Computed values

formula & space group & system & theory & result \\
\hline
FeSbO4 & I41md & - & r²SCAN+U & volume 11.1 Å³ per atom \\
1:2 ordered perovskite Ba3CoNb2O9 & - & - & DFT (r2SCAN) & elongation of the equilibrium shape 1; flatness of the equilibrium shape 1.11; share of the equilibrium shape on its main form of face 39 %; mean surface energy of the equilibrium shape 0.99 J/m²; formation energy of a 5 nm particle -2.851 eV per atom; sphericity of the equilibrium shape 0.96 \\
Ba24W6AsBrO48 & Fm-3m & no spin & hybrid DFT (HSE06) & theoretical band gap 3.88 eV \\
AgGaP2S6 & C2 & - & the RPA on parting layers (on PBEsol's orbitals, with r²SCAN+D4's spacing and relaxation) & exfoliation energy by the RPA 15.5 meV/Å² \\
Zr2TiC3 & P-3m1 & dilute Mg solute & DFT (r2SCAN) & heat of solution of Mg 2.48 eV; heat of solution of Mg at saturation 2.48 eV; change of volume by one atom of Mg -1.4 Å³ \\
(301) Pr2InGe2 surface & P4/mbm & - & DFT (r2SCAN) & surface energy 0.93 J/m² \\
MnAu & P4/mmm & - & DFT (r2SCAN) & density 12.72 g/cm³; energy above competing phases -12 meV/atom; cohesive energy 3.67 eV/atom; states at Fermi level 0.34 per eV per atom \\
La4MgTi3O12 & P-1 & pH: 7 & a Pourbaix diagram (r²SCAN, with tabulated energies of ions and oxides) & driving force to decompose in water at pH 7 and 1.23 V 0.31 eV per atom; share of its atoms other than O and H that dissolve or leave as gas at pH 7 and 1.23 V 62 %; volume of the solids with oxygen that it turns into at pH 7 and 1.23 V, over its own 0.4 \\
(001) Ta2Ru surface & I4/mmm & - & DFT (r2SCAN) & surface energy 2.63 J/m² \\
BaGa(BO3)F2 & P6_3/m & Mg at the Ga position & the study of a defect (r²SCAN, along one configuration coordinate) & width of the defect's emission band at half its height, at 300 K 0.87 eV; defect's Huang-Rhys factor 18.7 \\
YCu2ScTe4 & I-4 & neutral Cu vacancy & r²SCAN+rVV10 & change of the net moment by a vacancy 0.00 μB \\
AgMoO2(AsO4) & Pnma & - & DD-r²SCANH with spin-orbit coupling & theoretical band gap 3.82 eV \\